Mn24GeSi7O32F16 (space group Cm)
functional: r2SCAN+U
maximum on-site magnetic moment: 4.22 μB
saturation magnetic polarisation Js: 0.00 T
lowest energy among non-FM spin configurations, referenced to FM: -23 meV per magnetic atom

beta-Al2O5Ti
functional: HSE06 with spin-orbit coupling where it matters, at 300 K
n-type DOS effective mass md* at the HSE06 level: 2.75 m_e

O7Sb2Sr2 weberite
functional: DD-r2SCANH with spin-orbit coupling
energy by which the lowest direct gap exceeds the band gap with the DD-r2SCANH functional: 0.33 eV

In15LaSe16Te8 (space group Cm)
functional: HSEsol
bandgap calculated with spin–orbit coupling (SOC): 2.03 eV
crystal density: 4.94 g/cm³
E_hull (compound itself excluded from the hull): 45 meV per atom

C2N2O2Sr (space group R3c)
functional: HSE06 hybrid DFT
computed smallest direct gap: 5.40 eV

Ca2O9PbSi3 (space group P-1), (001) face
functional: r2SCAN+rVV10
electron affinity Eea calculated with a semilocal XC functional: 1.79 eV
ionisation potential from a semi-local functional: 6.67 eV

Nd3CuGe2 (space group Pnma), (102) surface
functional: r2SCAN meta-GGA
E_surf: 1.08 J/m2

Al2CNV4 (space group P-3m1), (10-11) face
functional: r2SCAN meta-GGA
E_surf: 2.34 J/m2

YSc3O6 (space group P21/m), interstitial Na
functional: a hydrogen-like model (on r2SCAN's band mass)
remark: a hydrogen-like estimate
depth of the donor charge transition level from the CBM: 0.04 eV
ionization energy of the deepest defect level, measured from the nearer band edge: 0.04 eV

GeS2Sr2Te2 (space group P2_1/m)
functional: r2SCAN+rVV10
ΔHf: -1.43 eV atom⁻¹

tetragonal PdS
functional: r2SCAN meta-GGA
crystal density: 6.61 g/cm³
E_hull (compound itself excluded from the hull): -130 meV per atom
crystal binding energy relative to isolated atoms: 3.98 eV atom⁻¹
measured: density = 6.6 g/cm³ (tetragonal, 298.15 K), cohesive energy = 724 kJ/mol (heats of formation)

AgCd2GaO4 (space group I-42m)
functional: r2SCAN meta-GGA
shear modulus μ: 17 GPa
Young modulus: 49 GPa

C5Ti5V (space group C2/m), Co in an interstitial position
functional: DFT (PBEsol)
single-atom cobalt binding energy in the host: -2.49 eV
lattice volume expansion due to a single cobalt interstitial: 9.2 Å^3
Δμ_tot of the cell upon incorporation of a single Co atom: 0.00 μB

AsMg2N3 (space group Cmc2_1), (100) face
functional: r2SCAN meta-GGA
E_surf: 1.49 J/m2

AlGeNd (space group I4_1md), (101) face
functional: r2SCAN meta-GGA
E_surf: 1.16 J/m2

CInNb2 MAX phase, (0001) face
functional: the study of adsorption in HSE06+D4 (starting from r2SCAN's structures)
ΔE_O* (HSE06+D4): -2.83 eV

Tl3TaSe4 (space group I-43m)
functional: HSE06 hybrid DFT
computed smallest direct gap: 2.79 eV

In2V2O7 (space group Fd-3m), (331) surface
functional: r2SCAN meta-GGA
E_surf: 0.87 J/m2

Pt3Sc2Ti (space group Immm)
functional: DFT (PBEsol)
ΔHf: -1.12 eV atom⁻¹

Mg3SSe2 (space group Cmc2_1)
functional: HSE06 hybrid DFT
atomic volume: 25.1 A^3/atom

β-NTa2
functional: r2SCAN+rVV10
ΔHf: -1.09 eV atom⁻¹
measured: formation enthalpy = -270.7 kJ/mol (298.15 K, combustion bomb calorimetry)

YIr2In7 (space group I4/mmm)
functional: r2SCAN+rVV10
shear modulus μ: 41 GPa
Young modulus: 106 GPa

Zn2SnO4 (space group R-3)
functional: r2SCAN+rVV10
crystal density: 5.82 g/cm³
E_hull (compound itself excluded from the hull): 133 meV per atom
crystal binding energy relative to isolated atoms: 4.26 eV atom⁻¹
measured: Zn2SnO4 (spinel, Fd-3m): density = 6.393 g/cm³ (X-ray density)

BeO4PRb (space group Pna2_1), (011) face
functional: r2SCAN meta-GGA
E_surf: 0.65 J/m2

CaCu9Sn4 (space group I4/mcm), (001) face
functional: r2SCAN meta-GGA
E_ads(F) from r2SCAN: -1.251 eV

Ba2Cu3S6V (space group C2/c), neutral vacant Cu site, Cu-rich growth conditions
functional: r2SCAN meta-GGA
formation enthalpy: 0.82 eV

CTi2 (space group Fd-3m), (100) face
functional: r2SCAN meta-GGA
remark: on (100), with the saddle 0.30 eV below the gas
kinetic barrier to dissociative adsorption of H2O gas with the r2SCAN meta-GGA: 0.00 eV

löllingite-type As2Ru
functional: QSGW with the vertex
bandgap Eg (QSGW + vertex): 0.80 eV
Eg^dir (QSGW + vertex): 1.19 eV
measured: optical gap = 0.8 eV (300 K, direct, approximate)

Y15MoO18(O2)7 (space group Cm), (001) surface
functional: r2SCAN meta-GGA
remark: may be polar
E_surf: 0.75 J/m2

BiCsHgTe3 (space group Cmcm), neutral vacant Te site
functional: r2SCAN+rVV10
M_tot(with vacancy) − M_tot(pristine): 0.00 μB

Y2In (space group P63/mmc)
functional: DFT (PBEsol)
shear modulus μ: 28 GPa
Young modulus: 73 GPa

Bi2CaPt (space group P4/nmm)
functional: r2SCAN+rVV10
computed bandgap: 0.00 eV